Li2MgSnSe3S (P1) | optB88-vdW | average volume per atom: 25.5 Å³ per atom
LaGa2Ge2 (P-3m1) | BEEF-vdW | average volume per atom: 23.7 Å³ per atom
BaZn2O3 (Immm) | rigid-ion Morse (force field) (remark: doubtful: it relaxed to a cell whose proportions differ from the given one's by over 8%; without LO-TO splitting) | highest Γ-point phonon frequency: 644 1/cm
AlIn3P3Sb (Pm) | PET-OMat-S (machine-learned potential) | Hill shear modulus: 29.07 GPa | E_Hill: 74.18 GPa | maximum phonon frequency at Γ (simulation cell): 404.1 1/cm | mixing energy relative to In4P3Sb and Al4P3Sb in the Pmm2 structure: 6.136 meV/atom | VRH Poisson's ratio: 0.276 | empirical Vickers hardness estimate: 4.389 GPa
GaAlO3 (gallium aluminum oxide) (#148) | DFT-LDA | ΔHf: -2.87 eV/atom
NbSi2 (niobium silicide) (#63) | r²SCAN | density of states N(E) averaged over approximately EF ± 0.2 eV: 0.378 states/eV per atom
Ba2GeO4 (#40) | HSE06+BSE | refractive index at λ = 589 nm from the Bethe–Salpeter equation: 1.935; vs observed: Ba2GeO4 (orthorhombic, Pnma): refractive index 1.83 (at 589 nm, least principal value)
Ga2PSb (#122) | BEEF-vdW | average volume per atom: 25.3 Å³ per atom
K2I3Cl (#2) | MS0 (remark: doubtful) | conduction-band effective mass: 0.80 m_e
hexagonal Ni3Sn, -1.2% uniaxial strain along [1-100] | GGA-PBEsol | average volume per atom: 12.4 Å³ per atom; vs observed: unstrained Ni3Sn (P63/mmc): volume 12.89 Å³/atom (diffraction)
B2Al2PSb2As (#5) | GGA-PBEsol | bulk modulus: 86 GPa
CsAgPo (P4/nmm), +3% biaxial strain in the (001) plane | CAM-B3LYP+SOC | calculated band gap: 2.42 eV
LaYTa2O8 (lanthanum yttrium tantalum oxide) (#5) | r²SCAN (remark: doubtful) | conduction-band effective mass: 1.34 m_e
CSi3 (Pmmn) | MS-B86bl | average volume per atom: 15.0 Å³ per atom
Rh-Cu-In compound Rh2CuIn3 (#65) | HSE | average volume per atom: 16.6 Å³ per atom
AgCu6Si (silver copper silicide) (#187) | TM | density of states N(E) averaged over approximately EF ± 0.2 eV: 0.297 states/eV per atom
MgCdHgS3 (magnesium cadmium mercury sulfide) (#156) | PET-OMat-S (machine-learned potential) | ΔHf: -0.72 eV/atom
Au2Sb (P63/mmc) | GGA-PBEsol | ρ0λ along c: 14.00 10⁻¹⁶ Ω m²
YGeTe3 (#162), on the lattice of ScGeTe3 | rVV10 | lowest optical-branch frequency at the BZ center (negative for an imaginary mode): 39.11 1/cm
orthorhombic CuGeO3 (#51) | HISS (remark: not the ground state) | largest local magnetic moment (spin contribution): 0.800 Bohr magnetons
cubic AgTaO3 | PET-OMAD-S (machine-learned potential) | average volume per atom: 12.3 Å³ per atom; vs observed: AgTaO3 (R3c): volume 12.10 Å³/atom (diffraction)
Zr5NbC2N4 (#38) | GGA-PBEsol | average volume per atom: 13.0 Å³ per atom
Ta-Ru compound Ta5Ru (#12) | BEEF-vdW | ΔHf: -0.20 eV/atom
MnTe2 (manganese telluride) (#194) | PBEsol+DMFT (remark: not the ground state) | maximum dynamically screened moment of a d shell in the paramagnetic state: 3.359 Bohr magnetons | maximum equal-time d-shell moment: 3.547 Bohr magnetons